We ran GGA-PBEsol on a (101) surface slab of Co3Ni2Al5 (parent-cubic {510} orientation, thickness of about 11 Å, with replacement of the outermost aluminum by silicon) and found that its vacuum work function is 4.39 eV.
We ran r2SCAN meta-GGA on the (010) surface of Ni3AgSn3 (Cm) (10.2 Å film) and found that its vacuum work function is 4.51 eV.
We ran vdW-DF-C09 on orthorhombic ZrMnGe (010) (Pnma) (7.4 Å thin film) and found that its vacuum work function is 3.72 eV.
We ran GGA-PBEsol on a (10-11) film of AuAg4 (about 10 Å thick ({733} on the underlying cubic axes), with In for the outermost Ag) and found that its vacuum work function is 4.40 eV.
We ran DFT-LDA on a (111) slab of cubic tricopper silicide (Cu3Si) (Pm-3m) (6.2 Å thin film) (remark: doubtful) and found that its vacuum work function is 5.07 eV.
We ran r2SCAN meta-GGA on the (11-20) surface of RhPt3 (R-3m) (12.4 Å film) and found that its vacuum work function is 5.15 eV.
We ran PBEsol+U on a (001) surface slab of thulium (Tm) (thickness of about 8 Å, with substitution of the outermost Tm by La) and found that its vacuum work function is 2.95 eV.
When the (100) surface of Ag5Cu2 (C2/m) (4.7 Å film) is calculated with GGA-PBEsol, the vacuum work function is 4.49 eV.
We ran GGA-PBEsol on the (10-10) surface of MgLaAu2Zn2 (P-3m1) (15.5 Å film) and found that its vacuum work function is 4.24 eV.
When the (110) surface of HfNi2Ga (Fm-3m) (6.4 Å film) is calculated with GGA-PBEsol, the vacuum work function is 4.05 eV.
When a (110) film of MgMnRhPt (about 9 Å thick, with Cd for the outermost Mg) is calculated with WC, the vacuum work function is 4.44 eV.
We ran HSE06 hybrid DFT on a (001) surface slab of CrAl12 (thickness of about 8 Å, with substitution of the outermost Al by Ga) (remark: doubtful) and found that its vacuum work function is 4.24 eV.
We ran HSE06 hybrid DFT on a (010) surface slab of TaW3 (t_film ≈ 9 Å, surface ∥ parent {110}_cubic) and found that its vacuum work function is 4.79 eV.
We ran r2SCAN+SOC on tetragonal BaAg2Sn2 (100) (I4/mmm) (4.8 Å thin film) and found that its vacuum work function is 3.60 eV.
We ran r2SCAN meta-GGA on tetragonal Ag4Cu (110) (P4/mmm) (8.0 Å thin film) and found that its vacuum work function is 4.27 eV.
We ran v2-sregTM on orthorhombic MgRhSi2 (010) (Cmcm) (13.4 Å thin film) and found that its vacuum work function is 3.76 eV.
When the (110) surface of Ag2In3Sn2 (C2/m) (8.4 Å film) is calculated with GGA-PBEsol, the vacuum work function is 4.11 eV.
We ran r2SCAN+D3(BJ) on the (11-20) surface of MgSc4PdCu2 (R-3m) (11.7 Å film) and found that its vacuum work function is 3.66 eV.
We ran r2SCAN+rVV10 on the (101) surface of δ′-Ti2N (I41/amd) (7.4 Å film) and found that its vacuum work function is 2.92 eV.
We ran rev-vdW-DF2 on tetragonal Ba4SrZn5 (101) (P4/mmm) (11.6 Å thin film) and found that its vacuum work function is 3.03 eV.
We ran HSE06 hybrid DFT on the (100) surface of SrPdNiAl5 (Imm2) (10.1 Å film) and found that its vacuum work function is 3.95 eV.
When monoclinic TaNb2W8 (100) (C2/m) (7.8 Å thin film) is calculated with r2SCAN meta-GGA, the vacuum work function is 3.88 eV.
When orthorhombic V9Cu (010) (Cmmm) (4.0 Å thin film) is calculated with r2SCAN meta-GGA, the vacuum work function is 4.46 eV.
We ran GGA-PBEsol on a (100) slab of tetragonal tin arsenide (SnAs) (I4mm) (4.0 Å thin film) and found that its vacuum work function is 4.73 eV.
We ran HSEsol on the (110) surface of Ag5Al2 (I4/mmm) (10.8 Å film) and found that its vacuum work function is 4.48 eV.
When tetragonal HfZrMo (100) (I4mm) (6.7 Å thin film) is calculated with GGA-PBEsol (remark: doubtful: the cells may differ in a second way, such as a distortion that only some of them made, so their differences needn't come from the stated change), the vacuum work function is 3.61 eV.
When tetragonal CaMgLa2 (110) (P4/mmm) (5.7 Å thin film) is calculated with HSE06 hybrid DFT, the vacuum work function is 3.04 eV.
We ran r2SCAN meta-GGA on a sheet of TiTe2 (R-3m) (4 layers) and found that its vacuum work function is 4.96 eV. In experiments on TiTe2 (1T-CdI2 type, P-3m1), the work function is 5.5 eV ((001) face, very-low-energy electron diffraction).
When trigonal BaSrCu2Si2 (11-20) (P-3m1) (8.2 Å thin film) is calculated with r2SCAN+SOC, the vacuum work function is 3.12 eV.
We ran PBEsol+D3(BJ) on orthorhombic ZrGe3 (001) (Cmcm) (7.6 Å thin film) and found that its vacuum work function is 4.32 eV.
We ran r2SCAN meta-GGA on the (001) surface of Ti4In2C (I41/amd) (19.1 Å film) and found that its vacuum work function is 4.09 eV.
When tetragonal YPt2GaGe (100) (P4/nmm) (4.1 Å thin film) is calculated with HISS, the vacuum work function is 3.86 eV.